| Compound | Symmetry | Case | Functional | Remark | Incompressibility [GPa] | observed |
|---|---|---|---|---|---|---|
| Hf2Ru5N7 | #12 | - | PET-OMAD-S (machine-learned potential) | - | 274 | - |
| HfTi2C3 | #139 | - | MACE-MPA-0 (machine-learned potential) | - | 244 | - |
| aluminium phosphide | #186 | constrained to the AlAs lattice | CHGNet 0.3.0 (machine-learned potential) | - | 19 | unstrained AlP (F-43m): bulk modulus = 95 GPa |
| ordered Ga0.8Al0.2As | #8 | - | GFN1-xTB (tight binding) | - | 56 | - |
| Sc2LuAlO6 | #187 | - | SevenNet-0 (machine-learned potential) | - | 166 | - |
| LiAgCl2 | P4/mmm | - | PBE | - | 37 | - |
| MgCdSn2O6 | #146 | - | MACE-MPA-0 (machine-learned potential) | - | 134 | - |
| B2 AlCo | #221 | - | PET-OMat-S (machine-learned potential) | - | 176 | bulk modulus = 162 GPa |
| sodium lanthanum titanate | #225 | under 12 GPa | r²SCAN | - | 250 | - |
| gallium(III) arsenide | #194 | - | GFN1-xTB (tight binding) | - | 65 | GaAs (F-43m): bulk modulus = 75.3 GPa (298 K, adiabatic) |
| Ta2ZrN3 | P-62m | - | PBE | - | 279 | - |
| cubic molybdenum(VI) oxide | - | constrained to the OsO3 lattice | PBE | doubtful | 244 | - |
| hexagonal gallium(III) nitride | - | - | PBEsol | - | 188 | bulk modulus = 188 GPa (hexagonal) |
| c-boron nitride | - | - | MACE-MPA-0 (machine-learned potential) | - | 351 | bulk modulus = 370 GPa (cubic) |
| Sc3AlN4 | R-3m | - | PBE | - | 208 | - |
| NbV4Si3 | #140 | - | PET-OMAD-S (machine-learned potential) | - | 185 | - |
| YCu2Er | #225 | - | SevenNet-l3i5 (machine-learned potential) | - | 71 | - |
| Ge3C | #186 | - | PBE | - | 83 | - |
| GaBNAs | #187 | - | PET-MAD-S 1.6+D3(BJ) (machine-learned potential) | - | 74 | - |
| MoHfSiN | R3m | - | PET-MAD-S 1.6 (machine-learned potential) | - | 189 | - |
| YScAlN3 | #156 | - | PBE | - | 190 | - |
| zinc-blende mercuric selenide | - | - | LDA | - | 58 | bulk modulus = 50 GPa |
| Ni5CuSe6 | R-3 | - | MACE-MPA-0 (machine-learned potential) | - | 105 | - |
| InLiS | #123 | - | AM05 | - | 32 | - |